Computed values

Calculations on Ga$_{2}$In$_{2}$NSb$_{3}$ (space group Cm) (pressure: 3 GPa) with DFT-HSE06 yield a calculated band gap of 0.00 eV.

Calculations on MgCoGe (space group P4/nmm) (-0.75% biaxial strain in the (001) plane) with DFT-HSE06 yield a calculated band gap of 0.00 eV.

With revPBE0, we obtain for N (nitrogen) (space group C2/c) a calculated band gap of 10.41 eV. Experiment gives N2 (Pa-3) an optical gap of 8.5 eV (film, 6 K, VUV absorption).

With DD-r2SCANH, we obtain for Sc$_{2}$S$_{3}$ (scandium(III) sulfide) (space group C2/m) (ε_[010] = -1.5%, uniaxial) a calculated band gap of 2.26 eV. Measurements on unstrained Sc2S3 (Fddd) find a band gap of 2.53 eV (powder, diffuse reflection spectroscopy).

Calculations on ZnGa$_{2}$O$_{4}$ (zinc gallate) (space group Imma) with DFT-HSE06 yield a calculated band gap of 3.37 eV.

Calculations on BeRb$_{2}$Cs$_{2}$AsP (space group R3m) (+2.25% equibiaxial strain in (0001), other strain components zero) with DFT-PBEsol yield a calculated band gap of 0.71 eV.

Calculations on ordered Mg$_{0.5}$Hg$_{1.5}$La (space group P4/mmm) with HSEsol yield a calculated band gap of 0.00 eV.

Calculations on TiHfAsP (space group P6$_{3}$mc) with DFT-HSE06 yield a calculated band gap of 0.00 eV.

Calculations on tantalum hafnium silicide (TaHfSi) (space group Fmmm) (in the TaNbSi lattice) with DFT-HSE06 yield a calculated band gap of 0.00 eV.

Calculations on ZrInGa2 (space group I-4m2) with DFT-PBEsol yield a calculated band gap of 0.00 eV.

With DFT-HSE06, we obtain for lithium strontium arsenide (LiSrAs) (space group P6$_{3}$/mmc) a calculated band gap of 1.91 eV.

Calculations on Sc3Al2N5 (space group C2/m) with DFT-PBEsol yield a calculated band gap of 0.49 eV.

Calculations on rock-salt ZnO (space group Fm-3m) with PBE0@PBE yield a calculated band gap of 3.44 eV. Experimentally, ZnO (phase not stated) has a band gap of 3.2 eV (probably optical gap).

With HISS+SOC, we obtain for Ta2VN3 (space group P-62c) (on the lattice of Ta2NbN3) a calculated band gap of 0.00 eV.

Calculations on magnesium titanium gold silicide (MgTiAu$_{2}$Si$_{2}$) (space group P-6m2) with DFT-r2SCAN yield a calculated band gap of 0.00 eV.

With DFT-HSE06, we obtain for LaNi$_{4}$Ag intermetallic (space group F-43m) a calculated band gap of 0.00 eV.

With DFT-HSE06, we obtain for gold indium selenide (AuInSe$_{2}$) (space group P1) a calculated band gap of 2.15 eV.

Calculations on NiCu$_{2}$ intermetallic (space group P-3m1) (ε_[11-20] = +2.25%, uniaxial) with vdW-DF2 yield a calculated band gap of 0.00 eV.

With DFT-HSE06, we obtain for Ca$_{2}$Pd intermetallic (space group I4/mcm) a calculated band gap of 0.00 eV.

With vdW-DF3-opt2, we obtain for SiS (silicon monosulfide) (space group Cmc2$_{1}$) (remark: doubtful: the cells may differ in a second way, such as a distortion that only some of them made, so their differences needn't come from the stated change) a calculated band gap of 0.37 eV.

With DFT-r2SCAN, we obtain for MoZn$_{2}$ intermetallic (space group R-3m) (in the MoPd$_{2}$ lattice) a calculated band gap of 0.00 eV.

Calculations on BaPt$_{3}$ intermetallic (space group R-3m) with HSE12 yield a calculated band gap of 0.00 eV.

Calculations on BeCaSi$_{2}$As$_{4}$ (space group I-4) with B1WC yield a calculated band gap of 1.63 eV.

With DFT-HSE06, we obtain for Cu$_{3}$In intermetallic (space group Pm-3m) a calculated band gap of 0.00 eV.